## As3 P2 Sb3 Zn4 (P1)
PET-OMAD-S (machine-learned potential) results
bulk modulus: 59 GPa

## P1 Te2 Ti2 (R3̄m), sheet, 3 monolayers
LDA results
calculated band gap: 0.00 eV
expt.: bulk P1 Te2 Ti2 (rhombohedral tetradymite type, R-3m): band gap = 0 eV (metallic, no gap)

## Ba1 Sc1 Si1 (P4/nmm), (100) face, 9.5 Å thin film
WC results
density of states within about 0.2 eV of the Fermi level: 1.234 states/eV per atom

## Se6 V1 Zr2 (C2/m)
r²SCAN+D3(BJ) results
energy of formation: -1.27 eV/atom

## Ca1 Ir4 Si4 Zr1 (P4/mmm), ruthenium incorporated on the iridium sublattice (Ru(Ir)), site fraction 1/12
rev-vdW-DF2 results
density of states within about 0.4 eV of the Fermi level: 0.326 states/eV per atom

## Ga2 Ge1 Mg1 N4 (I4̄2m)
HSE results
calculated widest gap near the Fermi level: 3.432 eV
calculated gap between filled and empty levels: 3.432 eV

## Ca2 Cu1 Ni3 Si2 (P3m1), (112̄0) face, 9.9 Å thin film
HSE results
work function: 3.78 eV

## Cu8 In3 Sn1 (Cm), neutral indium vacancy defect (Vac(In)) (next to 12 Cu, 1 In and 3 Sn), supercell size: 36 atoms
BEEF-vdW results
density of states within about 0.4 eV of the Fermi level: 0.303 states/eV per atom

## PbMn2Cl6 (P-31m), (10-11) surface, 12.4 Å film
GGA-PBEsol results
net moment: 1.11 μB/atom

## CrAl (Imma), (110) surface, 8.6 Å film
r²SCAN results
remark: doubtful
calculated band gap: 0.00 eV

## Al4 Fe1 Mn1 (P4/mmm), (101) face, 11.3 Å thin film
GGA-PBEsol results
remark: doubtful
density of states within about 0.2 eV of the Fermi level: 0.600 states/eV per atom
spin polarisation near the Fermi level: -17.43 %
largest spin moment on one atom: 2.714 μB

## Hf2 O8 Ti1 W1 (Imm2), (100) face, 10.0 Å thin film
r²SCAN results
remark: doubtful
surface energy: 1.19 J/m2

## Ba2AgAuSb2 (P-6m2), Sn substituting for Sb (next to 3 Ag), 1 in 8
optB88-vdW results
density of states within about 0.4 eV of the Fermi level: 0.266 states/eV per atom

## SrAuAg2 (R3m)
r²SCAN-L results
density of states within about 0.4 eV of the Fermi level: 0.322 states/eV per atom

## Br1 H1 In1 (C2/m)
HSE results
calculated band gap: 2.51 eV

## Np2Pt2In (P4/mbm), (100) surface, 11.4 Å film
GGA-PBEsol results
surface energy: 1.65 J/m2

## RbICl (P-1), (100) surface, 18.3 Å film
HSE results
ionization energy: 6.04 eV

## Cs1 H2 N1 (P2₁/m)
HSE results
calculated smallest direct gap: 3.213 eV

## ordered PbS₀.₄Se₀.₆ (Immm), (001) face, 10.6 Å thin film
HSE results
calculated band gap: 0.38 eV

## Ga2Al3Sb5 (I-4m2), neutral Ga vacancy, 30-atom cell
HSE results
calculated widest gap near the Fermi level: 1.069 eV
calculated gap between filled and empty levels: 0.000 eV

## F1 Mn1 O3 Sr2 (P4/nmm), (100) face, 9.5 Å thin film
PBEsol+DMFT results
remark: not the ground state
largest lasting moment of a d shell in the paramagnet: 3.885 μB
largest instantaneous moment of a d shell: 3.974 μB

## Cr1 Ir6 Ru1 (P4/mmm), cobalt incorporated on the iridium sublattice (Co(Ir)) (site 1 of 2), site fraction 1/24
GGA-PBEsol results
density of states within about 0.4 eV of the Fermi level: 0.977 states/eV per atom
spin polarisation near the Fermi level: 3.78 %
net spin moment of the cell: 3.632 μB
largest spin moment on one atom: 1.260 μB

## Fe1 Pd1 Pt4 (P4/mmm), (101) face, 10.6 Å thin film
r²SCAN results
remark: doubtful: it includes the strain energy of another functional's geometry
surface energy: 1.91 J/m2

## Hf2 Ir1 Mn1 (P4/mmm), cobalt incorporated on the iridium sublattice (Co(Ir)), site fraction 1/8
N12 results
density of states within about 0.4 eV of the Fermi level: 0.498 states/eV per atom
spin polarisation near the Fermi level: 2.74 %
net spin moment of the cell: 0.634 μB
largest spin moment on one atom: 0.739 μB